DFT results

cubic SrF2, ε_biax = +1.2% in the (110) plane | PBEsol | low-frequency dielectric constant 7.4 [experimental value: unstrained SrF2 (Fm-3m): static permittivity = 6.465 (300 K, capacitance at 1 kHz)]